Calculated properties

HSE06 predicts that a film, in (100) orientation, of CaZn₂Al₂ (film thickness ~8 Å) has a calculated band gap of 0.0 eV.
HSE06 predicts that baddeleyite-type TiO₂ (P2₁/c) has a calculated band gap of 3.7 eV. In the lab, TiO2 (phase not stated) shows a band gap of 3.0 eV (298 K).
LDA gives the (001) surface plane of TiV (P4/nmm) (19.3 Å thick) a calculated band gap of 0.0 eV.
r2SCAN predicts that the (100) surface plane of ordered Ga₀.₆Al₀.₄As (I4̄m2) (4.0 Å thick) has a calculated band gap of 2.0 eV. As measured, Ga0.6Al0.4As (alloy, F-43m) has a band gap of 1.92 eV (film, 296 K, band-edge photoluminescence peak energy, composition by AES).
GAM gives the (0001) surface of Pt2AuAg3 (P-3m1) (7.1 Å film) a calculated band gap of 0.0 eV.
r2SCAN predicts that the (110) surface plane of IrPdSi₂ (P2₁/m) (8.8 Å thick) has a calculated band gap of 0.0 eV.
PBEsol gives the (11-20) surface of ZnCN2 (R-3m) (9.7 Å film) a calculated band gap of 1.8 eV. As measured, bulk ZnCN2 (I-42d) has a band gap of 4.32 eV (indirect gap).
optB88-vdW predicts that the (100) surface plane of PdCu₅ (Cmmm) (7.3 Å thick) has a calculated band gap of 0.0 eV.
HSE06 predicts that the (100) surface of MgMnP (P4/nmm) (7.4 Å film) has a calculated band gap of 0.0 eV.
evGW0@r2SCAN gives a sheet of TeO3 (C2/m) (1 layer) a calculated band gap of 7.0 eV. In the lab, bulk TeO3 (R-3c) shows an optical gap of 3.1 eV (at an unstated temperature, by diffuse reflectance).
HSE06 predicts that the (001) surface plane of RhAsTe (P2₁3) (6.2 Å thick) has a calculated band gap of 0.8 eV.
r2SCAN gives TiAu₂ (I4/mmm) a calculated band gap of 0.0 eV.
WC gives Fe₄Zn₃ (I4/mmm) a calculated band gap of 0.0 eV.
LDA predicts that Rb2TcCl2Br4 (I4/mmm) has a calculated band gap of 0.0 eV.
HSE06 predicts that the (100) surface plane of YbAu₃ (Pmmn) (7.4 Å thick) has a calculated band gap of 0.0 eV.
HSE06 predicts that the (311) surface of Cu3Ge (Pm-3m) (4.4 Å film) has a calculated band gap of 0.0 eV.